Relaxed structures from a DFT study of Nb on Ge's site in GeSe (Pnma)

They can include metastable forms and reference structures, such as a clean host or a free molecule. Learned potentials proposed many of the starting structures, and made any amorphous part.

A periodic cell (Ge23NbSe24, charge -2, atomic moments summing to 0.8 μB), relaxed in r2SCAN+rVV10 with forces of up to 0.18 eV/Å left:
48
Lattice="0 -3.7969 -9.0978 0 -11.3908 0 -10.9665 0 -4.5489" pbc="T T T"
Ge -9.828 -6.489 -13.102
Se -9.517 -4.451 -11.656
Se -9.436 -12.314 -11.6
Se -9.399 -8.418 -11.42
Ge -6.962 -12.269 -10.954
Ge -6.917 -8.326 -10.913
Ge -7.054 -4.56 -10.855
Se -7.107 -10.324 -9.279
Se -7.223 -6.475 -9.156
Se -7.313 -2.683 -9.152
Se -3.718 -8.644 -9.07
Se -3.543 -12.522 -9.008
Se -3.548 -4.757 -9.013
Ge -9.517 -10.333 -8.586
Ge -9.698 -6.577 -8.442
Ge -9.758 -2.648 -8.37
Ge -4.043 -10.585 -7.447
Ge -4.06 -6.668 -7.431
Ge -4.237 -2.981 -7.391
Se -9.072 -12.071 -6.781
Se -9.074 -8.605 -6.781
Se -9.321 -4.644 -6.813
Se -1.668 -10.552 -6.66
Se -1.666 -6.708 -6.664
Se -1.844 -2.984 -6.477
Ge -6.818 -4.609 -6.199
Ge -6.438 -12.286 -6.131
Ge -6.475 -8.415 -6.136
Ge -1.422 -8.604 -4.984
Ge -1.501 -12.45 -4.919
Ge -1.462 -4.811 -4.772
Se -7.028 -10.36 -4.595
Nb -9.676 -10.125 -4.592
Se -7.14 -6.528 -4.532
Se -7.231 -2.742 -4.534
Se -3.988 -12.482 -4.41
Se -3.907 -8.658 -4.427
Se -3.941 -4.983 -4.387
Ge -9.671 -6.563 -4.03
Ge -4.267 -10.604 -2.7
Ge -4.121 -3.063 -2.704
Ge -4.052 -6.849 -2.631
Se -1.741 -10.57 -2.439
Se -1.652 -2.995 -2.337
Se -1.547 -6.837 -2.114
Ge -1.041 -9.143 -0.558
Ge -1.243 -4.785 -0.637
Ge -0.767 -0.453 -0.444

A periodic cell (Ge23NbSe24, atomic moments summing to 2.1 μB), relaxed in r2SCAN+rVV10 with forces of up to 0.11 eV/Å left:
48
Lattice="0 -3.7969 -9.0978 0 -11.3908 0 -10.9665 0 -4.5489" pbc="T T T"
Se -9.377 -12.414 -11.646
Se -9.422 -4.692 -11.58
Se -9.301 -8.561 -11.474
Ge -6.952 -12.358 -10.907
Ge -6.849 -8.5 -10.866
Ge -6.959 -4.692 -10.826
Ge -1.329 -12.449 -9.615
Ge -1.317 -4.695 -9.624
Ge -1.301 -8.573 -9.533
Se -7.177 -10.435 -9.215
Se -7.306 -2.803 -9.16
Se -7.139 -6.608 -9.15
Se -3.805 -12.409 -9.009
Se -3.795 -8.598 -9.035
Se -3.779 -4.802 -9.035
Ge -9.601 -10.448 -8.56
Ge -9.607 -6.631 -8.558
Ge -9.749 -2.814 -8.427
Ge -4.146 -10.504 -7.362
Ge -4.122 -6.703 -7.349
Ge -4.168 -2.922 -7.334
Se -9.269 -4.764 -6.864
Se -9.168 -12.217 -6.766
Se -9.252 -8.65 -6.783
Se -1.679 -10.489 -6.734
Se -1.645 -6.681 -6.736
Se -1.684 -2.875 -6.728
Ge -6.608 -12.335 -6.265
Ge -6.686 -8.501 -6.266
Ge -6.768 -4.691 -6.258
Ge -1.332 -12.369 -5.058
Ge -1.235 -4.765 -5.086
Ge -1.341 -8.587 -5.044
Se -7.053 -10.431 -4.659
Se -7.088 -6.61 -4.591
Se -7.131 -2.815 -4.576
Se -3.823 -12.421 -4.486
Nb -9.629 -10.47 -4.473
Se -3.82 -8.577 -4.484
Se -3.708 -4.815 -4.432
Ge -9.583 -6.647 -4.087
Ge -9.634 -2.853 -4.038
Ge -4.239 -10.505 -2.823
Ge -4.089 -6.71 -2.759
Ge -4.087 -2.926 -2.774
Se -1.746 -10.481 -2.255
Se -1.605 -6.703 -2.132
Se -1.594 -2.857 -2.125

A periodic cell (Ge23NbSe24, charge +2, atomic moments summing to 0.7 μB), relaxed in r2SCAN+rVV10:
48
Lattice="0 -3.7969 -9.0978 0 -11.3908 0 -10.9665 0 -4.5489" pbc="T T T"
Se -9.459 -12.333 -11.685
Se -9.48 -4.73 -11.625
Se -9.276 -8.527 -11.466
Ge -7.024 -12.364 -10.841
Ge -6.841 -8.488 -10.779
Ge -7.054 -4.624 -10.705
Ge -1.351 -8.611 -9.4
Se -7.289 -10.438 -9.17
Se -7.236 -6.584 -9.067
Se -7.507 -2.73 -9.078
Se -3.744 -12.459 -8.957
Se -3.85 -8.592 -8.986
Se -3.684 -4.767 -9.006
Ge -9.715 -10.395 -8.484
Ge -9.71 -6.593 -8.449
Ge -10.001 -2.801 -8.289
Ge -4.11 -10.52 -7.302
Ge -4.058 -6.684 -7.293
Ge -3.954 -2.949 -7.277
Se -1.547 -6.707 -6.857
Se -1.346 -2.848 -6.913
Se -1.596 -10.441 -6.847
Se -9.322 -4.731 -6.789
Se -9.422 -8.589 -6.688
Se -9.406 -12.155 -6.636
Ge -6.782 -4.64 -6.307
Ge -6.861 -12.219 -6.199
Ge -6.861 -8.545 -6.211
Ge -0.839 -4.826 -5.29
Ge -1.041 -12.287 -5.212
Ge -1.275 -8.575 -5.122
Se -3.587 -12.475 -4.647
Se -3.79 -8.563 -4.607
Se -7.052 -6.57 -4.618
Se -7.106 -2.781 -4.573
Se -7.458 -10.397 -4.537
Se -3.369 -4.777 -4.442
Nb -10.138 -10.453 -4.245
Ge -9.546 -6.529 -4.151
Ge -9.588 -2.932 -4.111
Ge -4.24 -10.553 -3.056
Ge -4.068 -6.665 -2.888
Ge -3.979 -2.885 -2.893
Se -1.804 -10.457 -2.368
Se -1.604 -6.717 -2.077
Se -1.527 -2.833 -2.03
Ge -1.377 -8.709 -0.611
Ge -1.348 -0.791 -0.617

A periodic cell (Ge47NbSe48, charge +2, atomic moments summing to 0.7 μB), relaxed in r2SCAN+rVV10:
96
Lattice="-10.9665 0 9.0978 10.9665 0 9.0978 0 11.3908 9.0978" pbc="T T T"
Se -1.413 0.954 2.209
Ge -1.248 2.922 3.958
Se 3.81 0.951 4.386
Ge 1.322 0.944 5.061
Ge 1.32 4.717 5.069
Ge -4.093 0.949 6.204
Se -1.616 0.944 6.823
Se 1.604 2.821 6.767
Se -1.6 4.761 6.841
Se 1.607 6.591 6.804
Ge 4.102 2.828 7.344
Ge -1.382 2.839 8.534
Ge -1.344 6.635 8.596
Se 3.887 0.946 9.063
Se -3.909 2.829 9.108
Se 7.21 2.816 9.141
Se 3.871 4.708 9.058
Se -3.859 6.647 9.09
Se -7.422 0.955 9.191
Nb -10.093 0.949 9.438
Ge 1.321 8.402 9.59
Ge 1.382 0.942 9.657
Ge 1.36 4.685 9.651
Ge -4.128 0.942 10.827
Ge 6.986 0.947 10.847
Ge -4.173 4.742 10.795
Ge 6.861 4.754 10.822
Ge -4.113 8.52 10.823
Se -9.477 2.855 11.131
Se 1.486 10.437 11.129
Se -1.633 0.944 11.364
Se 1.618 2.824 11.377
Se -1.655 4.723 11.352
Se 1.596 6.578 11.364
Se -1.606 8.495 11.364
Ge -6.936 2.84 11.783
Ge 4.021 10.464 11.773
Ge 4.104 2.836 12.002
Ge 4.093 6.599 11.966
Ge -6.869 6.697 11.992
Ge -1.398 2.837 13.067
Ge -1.327 6.592 13.062
Ge -1.248 10.372 13.055
Se 3.818 8.582 13.541
Se 7.191 2.84 13.604
Se -3.924 2.871 13.591
Se -7.159 4.709 13.559
Se -3.78 10.449 13.591
Se 3.839 0.947 13.718
Se 3.8 4.705 13.73
Se -3.829 6.604 13.695
Se 7.142 6.662 13.695
Se -7.179 8.586 13.759
Ge 1.334 8.563 14.16
Ge 1.338 0.955 14.283
Ge 1.29 4.747 14.314
Ge -4.343 0.939 15.211
Ge 6.884 4.724 15.35
Ge -4.097 8.554 15.332
Ge -4.105 4.7 15.387
Ge 6.848 8.565 15.376
Se -1.786 0.946 15.77
Se 1.618 6.698 15.899
Se -1.613 8.525 15.935
Se 1.606 10.457 15.863
Se -1.546 4.67 15.993
Se 9.412 8.61 16.013
Se 1.562 2.753 16.104
Ge -6.835 6.603 16.446
Ge 4.143 6.685 16.449
Ge 4.103 10.456 16.439
Ge 4.123 2.824 16.605
Ge -6.852 10.476 16.603
Ge -1.366 2.687 17.51
Ge 9.597 10.596 17.521
Ge -1.386 10.439 17.632
Ge -1.344 6.652 17.679
Se 3.847 4.818 18.19
Se -3.861 6.62 18.177
Se -7.124 8.476 18.182
Se 3.876 8.578 18.155
Se -3.914 10.447 18.201
Se 7.205 10.465 18.246
Ge 1.329 4.888 18.692
Ge 1.37 8.599 18.758
Ge -4.173 8.525 19.883
Se -1.655 8.553 20.441
Se -1.6 4.792 20.458
Se 1.606 6.71 20.471
Se 1.622 10.46 20.48
Ge 4.108 10.443 21.119
Ge -1.323 6.696 22.153
Ge -1.397 10.44 22.158
Se -3.92 10.4 22.688
Ge 1.267 8.54 23.421
Se 1.556 10.556 25.215

A periodic cell (Ge23NbSe24, charge +1, atomic moments summing to 1.3 μB), relaxed in r2SCAN+rVV10:
48
Lattice="0 -3.7969 -9.0978 0 -11.3908 0 -10.9665 0 -4.5489" pbc="T T T"
Se -9.272 -8.492 -11.473
Se -9.46 -12.177 -11.356
Se -9.56 -4.825 -11.364
Nb -8.148 -14.224 -11.159
Ge -6.753 -8.48 -10.901
Ge -5.996 -12.103 -10.602
Ge -5.989 -4.887 -10.61
Ge -1.333 -8.535 -9.61
Se -7.002 -10.306 -9.153
Se -6.99 -6.665 -9.139
Se -3.873 -12.359 -8.973
Se -3.81 -8.573 -9.03
Se -3.897 -4.753 -8.977
Se -7.003 -2.752 -8.949
Ge -9.528 -10.414 -8.724
Ge -9.539 -6.62 -8.723
Ge -9.701 -2.787 -8.595
Ge -4.209 -10.414 -7.301
Ge -4.224 -6.751 -7.311
Ge -4.198 -2.859 -7.203
Se -9.353 -12.257 -6.983
Se -9.376 -4.724 -7.008
Se -9.354 -8.507 -6.947
Se -1.693 -2.847 -6.857
Se -1.692 -10.444 -6.776
Se -1.703 -6.628 -6.816
Ge -6.908 -4.663 -6.297
Ge -6.903 -12.213 -6.225
Ge -6.907 -8.497 -6.209
Ge -1.268 -12.375 -5.153
Ge -1.269 -4.713 -5.192
Ge -1.289 -8.52 -5.133
Se -3.79 -12.378 -4.575
Se -3.791 -8.55 -4.582
Se -7.199 -6.574 -4.588
Se -3.832 -4.752 -4.563
Se -7.25 -2.756 -4.628
Se -7.143 -10.382 -4.491
Ge -9.658 -6.612 -4.031
Ge -9.706 -2.829 -4.041
Ge -4.18 -10.455 -2.948
Ge -4.141 -6.672 -2.919
Ge -4.164 -2.862 -2.901
Se -1.72 -10.439 -2.271
Se -1.719 -6.637 -2.217
Se -1.729 -2.849 -2.214
Ge -1.349 -8.543 -0.599
Ge -1.386 -0.926 -0.598

A periodic cell (Ge23NbSe24, charge +2, atomic moments summing to 0.7 μB), relaxed in r2SCAN+rVV10 with forces of up to 0.11 eV/Å left:
48
Lattice="0 -3.7969 -9.0978 0 -11.3908 0 -10.9665 0 -4.5489" pbc="T T T"
Ge -9.66 -10.382 -13.103
Se -9.279 -8.474 -11.455
Nb -8.12 -14.208 -11.362
Se -9.506 -12.232 -11.372
Se -9.593 -4.745 -11.387
Ge -6.758 -8.469 -10.881
Ge -5.987 -12.071 -10.512
Ge -5.96 -4.9 -10.521
Ge -1.29 -8.548 -9.613
Se -7.002 -10.277 -9.101
Se -7.019 -6.669 -9.11
Se -7.028 -2.78 -9.064
Se -3.854 -12.346 -8.991
Se -3.77 -8.578 -9.03
Se -3.886 -4.778 -8.99
Ge -9.533 -10.403 -8.706
Ge -9.581 -6.598 -8.698
Ge -9.737 -2.783 -8.616
Ge -4.185 -10.402 -7.3
Ge -4.22 -6.775 -7.311
Ge -4.264 -2.849 -7.275
Se -9.36 -12.258 -6.982
Se -9.386 -4.705 -6.993
Se -9.376 -8.495 -6.937
Se -1.688 -10.459 -6.778
Se -1.716 -6.625 -6.793
Se -1.771 -2.859 -6.842
Ge -6.908 -12.277 -6.297
Ge -6.911 -8.427 -6.259
Ge -6.923 -4.651 -6.292
Ge -1.342 -4.711 -5.153
Ge -1.312 -12.391 -5.144
Ge -1.282 -8.53 -5.133
Se -7.043 -10.387 -4.58
Se -3.777 -8.548 -4.558
Se -7.215 -6.559 -4.584
Se -7.248 -2.747 -4.62
Se -3.817 -12.398 -4.548
Se -3.871 -4.771 -4.486
Ge -9.685 -2.815 -4.03
Ge -4.158 -10.463 -2.934
Ge -4.086 -6.699 -2.869
Ge -4.147 -2.867 -2.854
Se -1.693 -10.46 -2.29
Se -1.66 -6.646 -2.223
Se -1.706 -2.862 -2.208
Ge -1.289 -8.57 -0.622
Ge -1.351 -0.932 -0.608

A periodic cell (Ge47NbSe48, charge +2, atomic moments summing to 0.7 μB), relaxed in r2SCAN+rVV10:
96
Lattice="-10.9665 0 9.0978 10.9665 0 9.0978 0 11.3908 9.0978" pbc="T T T"
Se -1.616 0.951 2.195
Ge -1.333 2.823 3.901
Se 3.963 0.944 4.569
Ge 1.43 4.747 4.996
Ge 1.321 0.947 5.127
Ge -4.1 0.947 6.223
Ge 6.779 0.947 6.396
Se 1.621 2.876 6.746
Se -1.581 0.952 6.807
Se -1.591 4.737 6.8
Se 1.634 6.652 6.769
Ge 4.122 2.856 7.347
Ge -1.282 2.849 8.495
Ge -1.311 6.623 8.513
Se 3.861 0.953 9.034
Se -6.984 0.959 9.072
Se -3.817 2.838 9.081
Se 7.081 2.863 9.095
Se 3.873 4.741 9.054
Se -3.864 6.612 9.132
Ge 1.357 0.953 9.598
Ge 1.367 4.747 9.601
Ge 1.357 8.537 9.579
Ge -4.024 0.944 10.771
Ge 6.836 0.946 10.809
Ge -4.06 4.71 10.751
Ge 6.819 4.749 10.822
Ge -4.137 8.539 10.828
Nb -8.035 0.978 11.325
Se 1.6 2.843 11.307
Se 1.617 6.637 11.314
Se -1.558 0.942 11.363
Se -9.443 2.945 11.366
Se -1.622 4.747 11.389
Se -1.622 8.537 11.352
Se 1.555 10.377 11.352
Ge 4.106 2.813 11.907
Ge 4.122 6.533 11.873
Ge -6.847 6.769 11.882
Ge -5.995 3.178 12.194
Ge 4.973 10.145 12.236
Ge -1.278 2.85 13.037
Ge -1.324 10.47 13.002
Ge -1.335 6.676 13.093
Se 3.861 0.95 13.633
Se 7.122 2.832 13.62
Se 3.847 4.692 13.611
Se 7.119 6.616 13.645
Se -3.84 6.671 13.646
Se -7.117 8.605 13.621
Se -3.836 10.457 13.62
Se -3.873 2.861 13.739
Se -6.972 4.917 13.676
Se 3.99 8.37 13.682
Ge 1.433 8.545 14.091
Ge 1.353 4.697 14.232
Ge 1.383 0.952 14.254
Ge 6.859 4.697 15.333
Ge -4.112 8.588 15.336
Ge -4.126 4.861 15.422
Ge 6.829 8.424 15.425
Se 1.624 10.418 15.842
Se -1.685 0.951 15.917
Se -1.623 4.745 15.921
Se 1.643 6.638 15.861
Se -1.597 8.549 15.89
Se 9.338 8.535 15.929
Se 1.638 2.818 15.97
Ge 4.123 10.434 16.448
Ge 4.151 2.901 16.488
Ge 4.152 6.622 16.492
Ge -6.819 6.67 16.482
Ge -6.822 10.402 16.491
Ge -1.327 6.66 17.602
Ge -1.282 10.436 17.585
Ge -1.374 2.849 17.654
Ge 9.59 10.437 17.653
Se 3.86 4.728 18.218
Se -3.872 6.677 18.217
Se -7.103 8.564 18.209
Se 3.868 8.554 18.154
Se -3.815 10.446 18.182
Se 7.078 10.425 18.195
Ge 1.347 4.773 18.68
Ge 1.361 8.563 18.717
Ge -4.049 8.573 19.863
Se -1.632 4.759 20.448
Se 1.614 6.664 20.413
Se 1.603 10.463 20.418
Se -1.595 8.539 20.484
Ge 4.115 10.481 21.008
Ge -1.25 10.426 22.131
Ge -1.34 6.608 22.198
Se -3.857 10.421 22.846
Ge 1.35 8.593 23.329
Se 1.632 10.465 25.07

A periodic cell (Ge23NbSe24, charge +3), relaxed in HSE06:
48
Lattice="0 -3.7969 -9.0978 0 -11.3908 0 -10.9665 0 -4.5489" pbc="T T T"
Nb -8.158 -14.204 -11.497
Se -9.313 -8.487 -11.457
Se -9.49 -12.252 -11.394
Se -9.578 -4.714 -11.424
Ge -6.782 -8.469 -10.879
Ge -6.011 -12.026 -10.527
Ge -5.966 -4.947 -10.521
Ge -1.302 -8.561 -9.62
Se -7.065 -2.792 -9.186
Se -6.996 -10.257 -9.08
Se -3.757 -8.579 -9.051
Se -7.016 -6.685 -9.082
Se -3.875 -12.337 -9.02
Se -3.891 -4.788 -8.988
Ge -9.526 -10.395 -8.666
Ge -9.574 -6.59 -8.68
Ge -9.675 -2.778 -8.553
Ge -4.181 -10.395 -7.316
Ge -4.2 -6.788 -7.324
Ge -4.282 -2.846 -7.313
Se -9.355 -4.697 -6.958
Se -9.316 -12.266 -6.934
Se -9.348 -8.477 -6.936
Se -1.705 -10.459 -6.791
Se -1.722 -6.631 -6.783
Se -1.812 -2.848 -6.837
Ge -6.88 -12.351 -6.274
Ge -6.877 -8.35 -6.278
Ge -6.905 -4.649 -6.246
Ge -1.349 -12.375 -5.154
Ge -1.361 -4.698 -5.162
Ge -1.313 -8.543 -5.135
Se -7.041 -10.372 -4.58
Se -7.234 -6.553 -4.56
Se -7.268 -2.758 -4.569
Se -3.82 -12.388 -4.526
Se -3.793 -8.557 -4.533
Se -3.848 -4.769 -4.478
Ge -9.725 -2.867 -4.061
Ge -9.694 -6.561 -4.046
Ge -4.093 -10.462 -2.877
Ge -4.053 -6.689 -2.862
Ge -4.123 -2.87 -2.855
Se -1.66 -10.469 -2.273
Se -1.643 -6.652 -2.237
Se -1.713 -2.868 -2.193
Ge -1.311 -8.559 -0.612
Ge -1.353 -0.95 -0.589

A periodic cell (Ge23NbSe24, charge +2, net moment 1 μB), relaxed in HSE06:
48
Lattice="0 -3.7969 -9.0978 0 -11.3908 0 -10.9665 0 -4.5489" pbc="T T T"
Se -9.488 -12.319 -11.685
Se -9.499 -4.724 -11.635
Se -9.299 -8.519 -11.467
Ge -7.06 -12.357 -10.842
Ge -6.868 -8.477 -10.772
Ge -7.08 -4.612 -10.708
Ge -1.345 -8.62 -9.403
Se -7.325 -10.431 -9.17
Se -7.263 -6.573 -9.059
Se -7.536 -2.724 -9.076
Se -3.731 -12.468 -8.967
Se -3.838 -8.598 -8.992
Se -3.661 -4.768 -9.01
Ge -9.733 -10.375 -8.474
Ge -9.72 -6.591 -8.437
Ge -9.99 -2.788 -8.271
Ge -4.09 -10.525 -7.313
Ge -4.041 -6.694 -7.305
Ge -3.925 -2.954 -7.279
Se -1.584 -10.44 -6.871
Se -1.54 -6.715 -6.874
Se -1.336 -2.861 -6.933
Se -9.33 -4.723 -6.775
Se -9.425 -8.578 -6.676
Se -9.422 -12.135 -6.619
Ge -6.806 -4.644 -6.292
Ge -6.891 -12.213 -6.176
Ge -6.882 -8.542 -6.188
Ge -0.868 -4.834 -5.311
Ge -1.041 -12.29 -5.246
Ge -1.272 -8.578 -5.142
Se -3.563 -12.485 -4.675
Se -3.775 -8.57 -4.628
Se -7.08 -6.569 -4.604
Se -7.147 -2.783 -4.564
Se -7.499 -10.39 -4.517
Se -3.358 -4.783 -4.452
Nb -10.158 -10.442 -4.26
Ge -9.568 -6.519 -4.155
Ge -9.62 -2.928 -4.117
Ge -4.215 -10.571 -3.081
Ge -4.053 -6.673 -2.901
Ge -3.956 -2.889 -2.905
Se -1.792 -10.473 -2.385
Se -1.596 -6.736 -2.076
Se -1.515 -2.835 -2.023
Ge -1.385 -8.73 -0.63
Ge -1.344 -0.796 -0.628

A periodic cell (Ge23NbSe24, charge +1, net moment 2 μB), relaxed in HSE06:
48
Lattice="0 -3.7969 -9.0978 0 -11.3908 0 -10.9665 0 -4.5489" pbc="T T T"
Nb -10.157 -14.403 -13.18
Se -9.471 -12.375 -11.577
Se -9.268 -8.578 -11.432
Se -9.432 -4.83 -11.434
Ge -7.016 -12.364 -10.851
Ge -6.81 -8.518 -10.809
Ge -6.967 -4.623 -10.781
Ge -1.324 -8.585 -9.483
Se -7.232 -10.447 -9.168
Se -7.1 -6.575 -9.14
Se -7.39 -2.747 -9.081
Se -3.702 -12.421 -9.016
Se -3.814 -8.581 -9.015
Se -3.675 -4.765 -9.019
Ge -9.571 -6.572 -8.617
Ge -9.664 -10.361 -8.538
Ge -9.834 -2.784 -8.342
Ge -4.101 -10.511 -7.348
Ge -4.075 -6.697 -7.322
Ge -3.955 -2.905 -7.329
Se -9.345 -8.464 -6.891
Se -1.404 -2.881 -6.851
Se -1.604 -10.434 -6.823
Se -1.588 -6.688 -6.806
Se -9.297 -4.743 -6.838
Se -9.389 -12.136 -6.671
Ge -6.81 -4.662 -6.258
Ge -6.889 -8.55 -6.208
Ge -6.887 -12.201 -6.149
Ge -1.111 -12.293 -5.181
Ge -1.298 -8.566 -5.103
Ge -1.087 -4.82 -5.147
Se -3.647 -12.452 -4.634
Se -3.792 -8.561 -4.594
Se -7.133 -6.595 -4.599
Se -7.524 -10.376 -4.53
Se -3.58 -4.76 -4.486
Se -7.162 -2.791 -4.55
Ge -9.606 -6.611 -4.082
Ge -9.62 -2.921 -4.008
Ge -4.196 -10.537 -3.007
Ge -4.095 -6.679 -2.872
Ge -4.02 -2.865 -2.873
Se -1.75 -10.455 -2.369
Se -1.629 -6.671 -2.143
Se -1.543 -2.823 -2.079
Ge -1.312 -8.649 -0.637
Ge -1.343 -0.815 -0.626

A periodic cell (Ge23NbSe24, net moment 3 μB), relaxed in HSE06:
48
Lattice="0 -3.7969 -9.0978 0 -11.3908 0 -10.9665 0 -4.5489" pbc="T T T"
Ge -9.673 -6.646 -13.082
Nb -10.374 -14.228 -12.859
Se -9.429 -12.255 -11.397
Se -9.257 -8.527 -11.428
Se -9.423 -4.807 -11.382
Ge -6.933 -12.317 -10.973
Ge -6.915 -4.682 -10.984
Ge -6.772 -8.505 -10.871
Ge -1.259 -8.555 -9.525
Se -7.131 -2.815 -9.275
Se -7.104 -10.437 -9.227
Se -7.039 -6.579 -9.22
Se -3.653 -12.416 -8.977
Se -3.742 -8.563 -9.009
Se -3.6 -4.742 -9.018
Ge -9.556 -10.408 -8.674
Ge -9.507 -6.614 -8.713
Ge -9.564 -2.866 -8.689
Ge -4.093 -10.481 -7.332
Ge -4.08 -6.661 -7.345
Ge -4.045 -2.907 -7.332
Se -9.296 -12.362 -7.043
Se -9.317 -8.494 -6.983
Se -9.254 -4.741 -6.992
Se -1.636 -10.431 -6.709
Se -1.626 -6.663 -6.718
Se -1.549 -2.86 -6.674
Ge -6.845 -4.705 -6.267
Ge -6.936 -12.198 -6.194
Ge -6.946 -8.631 -6.189
Ge -1.269 -12.28 -5.013
Ge -1.347 -8.546 -5.008
Ge -1.207 -4.823 -5
Se -3.775 -12.418 -4.553
Se -7.767 -10.441 -4.586
Se -7.193 -6.628 -4.606
Se -7.237 -2.797 -4.61
Se -3.843 -8.545 -4.537
Se -3.677 -4.762 -4.389
Ge -9.631 -6.612 -3.996
Ge -4.225 -10.496 -2.915
Ge -4.1 -6.702 -2.772
Ge -4.032 -2.843 -2.748
Se -1.75 -10.436 -2.354
Se -1.596 -6.703 -2.104
Se -1.53 -2.814 -2.114
Ge -1.27 -8.7 -0.59
Ge -1.222 -0.793 -0.621

A periodic cell (Ge23NbSe24, charge -1, net moment 2 μB), relaxed in HSE06 with forces of up to 0.14 eV/Å left:
48
Lattice="0 -3.7969 -9.0978 0 -11.3908 0 -10.9665 0 -4.5489" pbc="T T T"
Ge -9.742 -10.416 -13.051
Ge -9.783 -6.627 -13.027
Nb -10.367 -14.23 -12.755
Se -9.269 -8.534 -11.402
Se -9.439 -12.247 -11.341
Se -9.424 -4.807 -11.322
Ge -6.918 -12.305 -10.984
Ge -6.909 -4.688 -11.002
Ge -6.772 -8.488 -10.895
Se -7.082 -2.814 -9.285
Se -7.063 -10.423 -9.238
Se -7.029 -6.574 -9.222
Se -3.512 -12.449 -9.005
Se -3.634 -8.563 -9.044
Se -3.5 -4.703 -9.002
Ge -9.525 -10.396 -8.711
Ge -9.508 -6.614 -8.749
Ge -9.532 -2.837 -8.729
Ge -3.98 -10.492 -7.394
Ge -3.955 -6.668 -7.364
Ge -4.009 -2.88 -7.32
Se -9.292 -12.348 -7.068
Se -9.299 -8.492 -7.013
Se -9.27 -4.728 -7.028
Se -1.585 -10.446 -6.672
Se -1.572 -6.64 -6.615
Se -1.556 -2.909 -6.566
Ge -6.959 -12.205 -6.17
Ge -6.966 -8.624 -6.155
Ge -6.878 -4.694 -6.24
Ge -1.335 -12.32 -4.948
Ge -1.385 -8.55 -4.949
Ge -1.37 -4.841 -4.705
Se -3.848 -12.398 -4.573
Se -3.898 -8.571 -4.559
Se -7.281 -6.617 -4.599
Se -7.324 -2.795 -4.598
Se -7.805 -10.444 -4.549
Se -3.877 -4.766 -4.507
Ge -4.185 -10.496 -2.896
Ge -4.121 -6.692 -2.82
Ge -4.059 -2.873 -2.789
Se -1.681 -10.443 -2.439
Se -1.65 -6.707 -2.294
Se -1.593 -2.829 -2.284
Ge -1.214 -4.77 -0.72
Ge -1.133 -8.957 -0.505
Ge -1.134 -0.521 -0.494

A periodic cell (Ge23NbSe24, charge -2, net moment 1 μB), relaxed in HSE06:
48
Lattice="0 -3.7969 -9.0978 0 -11.3908 0 -10.9665 0 -4.5489" pbc="T T T"
Ge -9.733 -10.397 -13.073
Ge -9.773 -6.62 -13.05
Nb -10.394 -14.227 -12.667
Se -9.253 -8.519 -11.411
Se -9.482 -12.194 -11.327
Se -9.419 -4.85 -11.301
Ge -6.961 -12.299 -11.008
Ge -6.896 -4.695 -11.029
Ge -6.761 -8.494 -10.881
Ge -1.06 -12.854 -9.489
Se -7.101 -2.816 -9.319
Se -7.079 -10.428 -9.228
Se -7.017 -6.57 -9.225
Se -3.475 -12.45 -8.972
Se -3.678 -8.566 -9.042
Se -3.448 -4.687 -8.987
Ge -9.496 -6.613 -8.764
Ge -9.548 -10.386 -8.697
Ge -9.547 -2.845 -8.742
Ge -3.992 -10.508 -7.382
Ge -3.957 -6.635 -7.376
Ge -3.97 -2.895 -7.307
Se -9.3 -12.36 -7.075
Se -9.3 -8.482 -7.008
Se -9.271 -4.732 -7.033
Se -1.599 -10.437 -6.67
Se -1.591 -6.637 -6.601
Se -1.506 -2.918 -6.482
Ge -6.868 -4.714 -6.272
Ge -6.973 -12.185 -6.172
Ge -6.977 -8.639 -6.158
Ge -1.406 -8.543 -4.955
Ge -1.37 -12.305 -4.913
Se -3.883 -12.396 -4.586
Se -3.918 -8.574 -4.551
Se -7.272 -6.627 -4.598
Ge -1.392 -4.827 -4.634
Se -7.31 -2.805 -4.627
Se -7.847 -10.445 -4.517
Se -3.91 -4.787 -4.53
Ge -4.206 -10.505 -2.88
Ge -4.135 -6.695 -2.814
Ge -4.095 -2.892 -2.818
Se -1.713 -10.421 -2.43
Se -1.689 -6.704 -2.3
Se -1.646 -2.855 -2.347
Ge -1.278 -4.767 -0.751
Ge -1.02 -0.414 -0.494

A periodic cell (Ge23NbSe24, charge -3), relaxed in HSE06 with forces of up to 0.13 eV/Å left:
48
Lattice="0 -3.7969 -9.0978 0 -11.3908 0 -10.9665 0 -4.5489" pbc="T T T"
Ge -9.77 -10.417 -13.043
Ge -9.923 -6.576 -13.006
Nb -10.355 -14.234 -12.662
Se -9.274 -8.532 -11.394
Se -9.459 -12.207 -11.312
Se -9.437 -4.85 -11.275
Ge -6.888 -4.727 -11.069
Ge -6.91 -12.315 -11.031
Ge -6.778 -8.504 -10.905
Ge -1.013 -12.843 -9.457
Ge -0.973 -4.203 -9.459
Se -7.056 -2.84 -9.352
Se -7.056 -10.444 -9.25
Se -7.023 -6.581 -9.245
Se -3.687 -8.567 -9.022
Se -3.377 -4.678 -8.977
Se -3.429 -12.441 -8.904
Ge -9.543 -10.415 -8.774
Ge -9.512 -6.625 -8.805
Ge -9.512 -2.841 -8.792
Ge -3.908 -6.618 -7.355
Ge -3.962 -10.509 -7.33
Ge -3.898 -2.893 -7.24
Se -9.293 -12.366 -7.126
Se -9.319 -8.506 -7.051
Se -9.304 -4.74 -7.075
Se -1.58 -10.422 -6.604
Se -1.568 -6.649 -6.571
Se -1.451 -2.875 -6.461
Ge -6.924 -4.699 -6.273
Ge -6.985 -12.214 -6.181
Ge -7.008 -8.653 -6.176
Ge -1.446 -8.548 -4.851
Ge -1.388 -12.295 -4.847
Se -3.903 -12.373 -4.582
Se -3.968 -8.55 -4.591
Se -7.317 -6.632 -4.618
Se -3.941 -4.762 -4.572
Ge -1.413 -4.783 -4.603
Se -7.432 -2.808 -4.641
Se -7.869 -10.459 -4.53
Ge -4.193 -6.677 -2.863
Ge -4.226 -10.452 -2.838
Ge -4.127 -2.88 -2.836
Se -1.775 -10.412 -2.416
Se -1.686 -2.874 -2.377
Se -1.755 -6.721 -2.309
Ge -1.322 -4.785 -0.778
